First-principles data

Crystal	Symmetry	Case	experiment	Functional	Remark	Result
Sr3ScRhO6	R-3c	-	-	DFT-HSE06	-	calculated maximum gap around the Fermi energy 4.210 eV; calculated highest occupied to lowest unoccupied eigenvalue gap 4.210 eV
Zn3Ta2O8	C2/c	-	band gap = 4.5 eV (powder, UV-Vis diffuse reflectance)	DFT (LDA)	-	calculated maximum gap around the Fermi energy 3.591 eV; calculated highest occupied to lowest unoccupied eigenvalue gap 3.591 eV
RbLiCrO4	P31c	-	-	SCAN+rVV10	-	calculated maximum gap around the Fermi energy 3.216 eV; calculated highest occupied to lowest unoccupied eigenvalue gap 3.216 eV
Ba4N2HBr	R-3m	neutral H vacancy, 32-atom cell	-	GW (G₀W₀@r²SCAN)	-	calculated maximum gap around the Fermi energy 1.265 eV; calculated highest occupied to lowest unoccupied eigenvalue gap 1.265 eV
Hg2Zn2S3Se	Pm	-	-	r²SCAN+SOC	-	calculated maximum gap around the Fermi energy 0.662 eV; calculated highest occupied to lowest unoccupied eigenvalue gap 0.662 eV
chalcopyrite AgInS2	-	Co atom occupying an In lattice site (CoIn), 1 in every 8 substituted	undoped AgInS2 (chalcopyrite, I-42d): band gap = 1.9 eV	DFT-HSE06	doubtful	calculated maximum gap around the Fermi energy 0.661 eV
rhombohedral Bi2Se3	R-3m	Sc atom occupying a Bi lattice site (ScBi), 25% Sc doping	undoped Bi2Se3 (rhombohedral alpha, R-3m): band gap = 0.35 eV	DFT-HSE06	-	calculated maximum gap around the Fermi energy 1.186 eV; calculated highest occupied to lowest unoccupied eigenvalue gap 1.186 eV
Sr4Hf3ZrO12	P-1	P atom occupying an O lattice site (PO) (site 6 of 6), 1 in every 24 substituted	-	DFT-HSE06	-	calculated maximum gap around the Fermi energy 2.160 eV; calculated highest occupied to lowest unoccupied eigenvalue gap 1.577 eV; total spin moment per cell 1 μ_B; largest single-site spin moment (m_max) 0.486 μ_B
CuSbS2	P-1	-	CuSbS2 (Pnma): optical gap = 1.5 eV (surface oxidised to antimony oxide, optical measurements)	DD-r²SCANH	-	calculated maximum gap around the Fermi energy 1.627 eV; calculated highest occupied to lowest unoccupied eigenvalue gap 1.627 eV
Al7P3As4	R3m	neutral Al vacancy (VAl) (site 1 of 7), calculated in a cell of 56 atoms	-	DFT-HSE06	doubtful: the moment doesn't fit the electron count, so bands are partly filled on this k-mesh	calculated maximum gap around the Fermi energy 0.746 eV; calculated highest occupied to lowest unoccupied eigenvalue gap 0.000 eV; total spin moment per cell 1.5 μ_B; largest single-site spin moment (m_max) 0.412 μ_B
paratellurite (TeO2)	-	Ir atom occupying a Te lattice site (IrTe), 1 in every 8 substituted	undoped TeO2 (α, P41212): optical gap = 3.75 eV	SOGGA	-	calculated maximum gap around the Fermi energy 1.446 eV
PtTeSe4	-	sheet	-	DFT-HSE06	-	calculated maximum gap around the Fermi energy 1.060 eV; calculated highest occupied to lowest unoccupied eigenvalue gap 1.060 eV